Rb2CuBr2Cl2 (Cmce): theory against experiment

### Volume
| source | value | notes |
|---|---|---|
| r2SCAN | 30.56 Å³/atom | calculated |
| PBEsol | 29.37 Å³/atom | calculated |
| PET-OMat-S (machine-learned potential) | 32.12 Å³/atom | calculated |
| r2SCAN+rVV10 | 29.41 Å³/atom | calculated |
| r2SCAN+U+rVV10 | 29.54 Å³/atom | calculated |
| experiment | 30.52 Å³/atom | diffraction |

### Band gap
| source | value | notes |
|---|---|---|
| HSE06 | 2.37 eV | calculated |
| r2SCAN+U+rVV10 | 1.15 eV | calculated |
| LDA | 0.35 eV | calculated |
| r2SCAN+rVV10 | 0.75 eV | calculated |
| r2SCAN | 0.76 eV | calculated |
| LAK | 0.97 eV | calculated |
| experiment | 1.88 eV | optical gap, powder, called the band gap by the source |